Calculations on rhombohedral Fe3O6Sc (space group No. 146) with r2SCAN yield a largest atomic moment of 3.82 μB, a magnetisation of 0.56 T and a lead of parallel spins over the best other order of -269 meV per magnetic atom.
With HSE06, we obtain for rhombohedral strontium yttrium tantalate (space group No. 148) a calculated band gap of 5.5 eV. Measurements on Sr2YTaO6 (P21/c) find an optical gap of 4.7 eV (at room temperature, from the onset of optical absorption).
Calculations on orthorhombic In3Li3Ni2O8 (space group No. 22) with r2SCAN+U yield a density of 6.12 g/cm³ and an energy above competing phases of 31 meV/atom.
With r2SCAN+U+rVV10, we obtain for trigonal Br7Mo3Se (space group No. 156) a spin polarisation of a current along its best direction of 0.0 %, a largest altermagnetic splitting of 0.00 eV and a mean altermagnetic splitting of 0.000 eV.
With r2SCAN, we obtain for trigonal Ir2SbSn2Zr (space group No. 156) a calculated band gap of 0.0 eV.
With r2SCAN, we obtain for monoclinic gadolinium cuprate (space group No. 14) a volume of 13 Å³ per atom. In experiments on Gd2CuO4 (I4/mmm), the volume is 12.85 Å³/atom (diffraction).
Calculations on TaRuPt (space group I4mm) with r2SCAN yield a density of 16.62 g/cm³, a cohesive energy of 7.02 eV/atom and a states at Fermi level of 0.54 per eV per atom.
With r2SCAN, we obtain for orthorhombic AgAlS4Sn (space group No. 74) a magnetic moment of 0.0 μB per atom.
Calculations on tetragonal Ag2CaKTe4 (space group No. 107) with r2SCAN yield a density of 5.69 g/cm³, an energy above competing phases of 27 meV/atom, a cohesive energy of 3.00 eV/atom and a states at Fermi level of 0.241 per eV per atom.
With r2SCAN+U, we obtain for monoclinic Al2O8PV (space group No. 5) a formation energy of -2.8 eV per atom.
Calculations on tetragonal Ca2SeTe (space group No. 129) with r2SCAN+rVV10 yield a formation energy of -2.1 eV per atom.
With PBE, we obtain for trigonal Cl2SeSr2 (space group No. 164) a density of 3.36 g/cm³, an energy above competing phases of 24 meV/atom and a cohesive energy of 4.07 eV/atom.
Calculations on monoclinic CuGe4P3 (space group No. 7) with r2SCAN yield a calculated band gap of 0.2 eV.
Calculations on rhombohedral Br6GePt (space group No. 148) with rev-vdW-DF2 yield a formation energy of -0.4 eV per atom.
Calculations on monoclinic Al2CuLiSe4 (space group No. 7) with r2SCAN+rVV10 yield a magnetic moment of 0.0 μB per atom.
With r2SCAN+rVV10, we obtain for Zr2SbN2 (space group I4/mmm) a volume of 18 Å³ per atom.
Calculations on Ti2OTe2 (space group I4/mmm) with r2SCAN yield a density of 5.19 g/cm³, an energy above competing phases of -40 meV/atom and a cohesive energy of 5.02 eV/atom.
With r2SCAN, we obtain for α-chromium tetrafluoride (space group No. 136) a volume of 13 Å³ per atom. As measured, CrF4 (C2/c) has a volume of 12.42 Å³/atom (diffraction).
Calculations on orthorhombic AsGa4Hf4Y (space group No. 59) with r2SCAN yield a formation energy of -0.8 eV per atom.
Calculations on double perovskite Ca2FeMoO6 with r2SCAN+U yield a largest atomic moment of 3.95 μB, a magnetisation of 0.40 T and a lead of parallel spins over the best other order of -80 meV per magnetic atom. In the lab, it shows an ordered moment of 4 μB (for Fe, neutron diffraction) and a saturation moment per atom of 0.36 μB (B-site ordered monoclinic double perovskite, ceramic, 5 K, SQUID magnetometry).
Calculations on rhombohedral InLuO3 (space group No. 148) with HSE06 yield a calculated least direct gap of 4.60 eV, a density of 8.49 g/cm³ and an energy above competing phases of 38 meV/atom. In experiments on InLuO3 (P63cm), the density is 8.3 g/cm³.
With r2SCAN, we obtain for orthorhombic F7LuTlY (space group No. 63) a volume of 17 Å³ per atom.
With r2SCAN, we obtain for tetragonal Be2Pt (space group No. 139) a magnetic moment of 0.0 μB per atom.
Calculations on orthorhombic ClO4PbRe (space group No. 31) with HSE06 yield a calculated band gap of 4.5 eV.